{"formula": "Cu₄S₃Te", "sg": "Pmn2₁", "xc": "r²SCAN+rVV10", "shear modulus [GPa]": 16, "Young's modulus [GPa]": 44}
{"formula": "IrLa₂Ni", "sg": "Amm2", "xc": "r2SCAN", "formation energy [eV/atom]": -0.55}
{"formula": "B₂MgO₆Sr₂", "sg": "C2/m", "xc": "r²SCAN+rVV10", "formation energy [eV/atom]": -3.11}
{"formula": "ErMnNi₄", "sg": "F-43m", "xc": "r2SCAN", "bulk modulus [GPa]": 153}
{"formula": "BaS₂Zn", "sg": "Pnma", "xc": "G0W0 with spin-orbit coupling", "computed band gap [eV]": 3.43}
{"formula": "CdMg₂Se₃", "sg": "Cc", "xc": "DD-RSH-CAM", "computed band gap by DD-RSH-CAM [eV]": 3.61}
{"formula": "Mn4GaAl", "sg": "P-1", "xc": "r2SCAN", "largest atomic moment [μB]": 3.61, "magnetisation [T]": 0.00, "size of the spin polarisation at Fermi level [%]": 0.00}
{"formula": "MgWO4", "sg": "C2/m", "expt.": "MgWO4 (wolframite, monoclinic, P2/c): band gap 4.06 eV", "xc": "HSE06", "computed band gap [eV]": 5.90}
{"formula": "Mo₇ScW₂₄", "sg": "Fm-3m", "case": "(111) face", "xc": "r2SCAN", "surface energy [J/m2]": 3.41}
{"formula": "Ba2Mg2MnF10", "sg": "C2/m", "xc": "r²SCAN+U", "remark": "the magnetic order is undecided", "magnetic moment [μB/atom]": 0.33}
{"formula": "Al₂C₂Nb₃Zr", "sg": "P3m1", "xc": "r2SCAN", "volume [Å³/atom]": 15.2}
{"formula": "CuNaTe", "sg": "P4/nmm", "xc": "DD-r²SCANH with spin-orbit coupling", "excess of the least direct gap over the band gap by DD-r2SCANH [eV]": 0.00}